Calculated properties

formula, space group, system, method, result, experiment
MgZnO2, P4/mmm, -1.2% biaxial strain in the (001) plane, GGA-PBEsol, elastic stiffness coefficient c33 264.2 GPa; elastic stiffness coefficient c44 109.7 GPa; E(ε) − E(0) 3.086 meV atom⁻¹; mean in-plane stress σ∥ (positive = tensile) -3.775 GPa; Poisson's ratio from the Hill-averaged bulk and shear moduli 0.270; polycrystalline longitudinal sound velocity 7.697 km s⁻¹, -
half-Heusler NiScSb, -, -, vdW-DF2, calculated energy gap 0.37 eV, band gap 0.38 eV (Arrhenius fit of resistivity)
rock-salt TiC, Fm-3m, "+1.6% biaxial strain in the (110) plane, other dimensions held", GFN1-xTB (tight binding), lowest zone-centre optic mode frequency (negative when imaginary) 332.6 cm⁻¹, -
3C-silicon carbide, "F-43m, cubic", uniaxial strain ε = +2% along [001], GFN1-xTB (tight binding), effective mass of electrons 0.43 m_e, "unstrained SiC (zincblende, F-43m): electron mass 0.31 m_e"
CsCl-type AlIr, -, "(001) in-plane biaxial strain of -1.5%, no out-of-plane cell relaxation", GGA-PBEsol, c-axis resistivity scaling figure of merit (ρ0λ) 19.26 10⁻¹⁶ Ω m²; E(ε) − E(0) 10.85 meV atom⁻¹; mean in-plane stress σ∥ (positive = tensile) -8.904 GPa, -
WZ indium phosphide, -, -, rSCAN, mh* (harmonic average over directions) 0.202 m_e, "InP (P63mc): hole mass 0.81 m_e (nanostructure, along c, magneto-photoluminescence up to 29 T)"
hexagonal hafnium diboride, -, shear strain of +3% between the [1-100] and [11-20] directions, GGA-PBEsol, mean nearest-neighbour distance 2.014 Å; shortest Hf nearest-neighbour distance 2.479 Å; largest Hf–ligand distance in the first coordination shell 2.512 Å, -
2H-tin disulfide, -, biaxially strained by +0.75% in the (0001) plane, HSE06@PBE, calculated energy gap 1.95 eV, "unstrained SnS2 (berndtite, P-3m1): band gap 2.1 eV"
Ga2IrLi, "Fm-3m, cubic", -, GGA-PBEsol, formation enthalpy -0.51 eV/atom, -
fluorite-type scandium dihydride, "Fm-3m, cubic", -, GGA-PBE, density of states within about 0.2 eV of the Fermi energy 0.242 states/eV per atom; average vF 5.479 10⁵ m/s, -
alpha-tin, "Fd-3m, cubic", "uniaxial ε_[110] = -2.4%, ε⊥ = 0", PET-OMAD-S (machine-learned potential), E(ε) − E(0) 4.624 meV atom⁻¹; σ_uniaxial (tensile > 0) -1.779 GPa, -
zinc-blende ZnS, F-43m, -, GGA-PBE, cell volume per atom 20.1 Å^3/atom, volume 20.51 Å³/atom (diffraction)